First-principles data

PET-OMAD-S (machine-learned potential) predicts that cubic BaF2 [Fm-3m] (-2% (001) biaxial strain) has a volume of 19.1 Å³ per atom. Experiment gives unstrained BaF2 (Fm-3m) a volume of 19.86 Å³/atom (diffraction).